First-principles data

formula & symmetry & system & method & remark & VBM depth below vacuum [eV] & observed \\
\hline
HgTeWO6 & P-42_1m & (100) slab, film thickness 8.0 Å & HSE06@PBE & - & 8.58 & - \\
CdS & P6_3mc & (10-10) slab, film thickness 10.9 Å & WC & - & 5.89 & CdS (phase not stated): ionisation energy 7.26 eV (photothreshold) \\
ordered In0.5Al0.5N & P3m1 & (11-20) slab, film thickness 6.6 Å & PBE+D3 & - & 5.46 & - \\
SnSi3H & - & sheet, with F for the outermost H & HSE03 & - & 7.04 & - \\
3C-SiC & - & (110) slab, 6.2 Å layer with hydrogen surface passivation & HSE06@PBE & - & 5.77 & - \\
Mg5ZnO6 & Cmmm & (010) surface, 19.0 Å film & PBEsol+D3(BJ) & - & 4.29 & - \\
Cu2O & Pn-3m & (111) slab, film thickness 4.9 Å & vdW-DF2 & - & 5.65 & ionisation energy 5.54 eV (cuprite, simple cubic, (111) face, 300 K, photoemission with 6 eV laser light) \\
Li2MnO2F & Cc & (010) surface, 8.7 Å film & MS2 & - & 3.97 & - \\
γ-InSe & - & isolated sheet, number of layers: 2 & DFT-LDA & - & 5.64 & - \\
BiSb3Se6 & - & isolated sheet & TPSS & - & 5.60 & - \\
CsSbF6 & R-3 & (11-20) slab, film thickness 4.1 Å & GGA-PBE & - & 9.27 & - \\
CuLiS & P4_2/mmc & (101) slab, film thickness 6.4 Å & r²SCAN & - & 3.55 & - \\
ZnSiN2 & P3m1 & (11-20) surface, 7.7 Å film & HSE06@PBE & - & 6.22 & - \\
Ga2NP & P3m1 & (11-20) slab, film thickness 7.0 Å & GGA-PBE & - & 5.32 & - \\
BiSbTe3 & - & sheet & HSE06@PBE & - & 5.25 & - \\
ordered Ga0.5Al0.5P & Pmc2_1 & (010) slab, film thickness 13.3 Å & r²SCAN & - & 5.64 & - \\
GaIn4P4As & Cm & (010) slab, film thickness 4.1 Å & GGA-PBEsol & - & 5.37 & - \\
Ag4WO4 & I4/mmm & (001) surface, 4.8 Å film & r²SCAN & - & 5.36 & - \\
beta-TaNO & - & (001) slab, film thickness 10.1 Å & DFT-LDA & - & 7.20 & - \\
ordered In0.5Ga0.5Se & P6_3mc & isolated sheet, number of layers: 2 & HSE06@PBE & doubtful & 5.80 & - \\
Sb2Te3 & R-3m & isolated sheet, number of layers: 1 & PBEsol+D3(BJ) & - & 4.80 & - \\
B2NP & R3m & (11-20) slab, film thickness 8.7 Å & GGA-PBE & - & 4.86 & - \\
ordered Hf0.5Zr0.5O2 & - & (001)-cut slab, thickness ≈ 7 Å, indexed as {100} in the underlying tetragonal cell & HSE & - & 6.87 & - \\
LiSbO2 & P4mm & isolated sheet, number of layers: 2 & r2SCAN+rVV10 & doubtful & 4.93 & - \\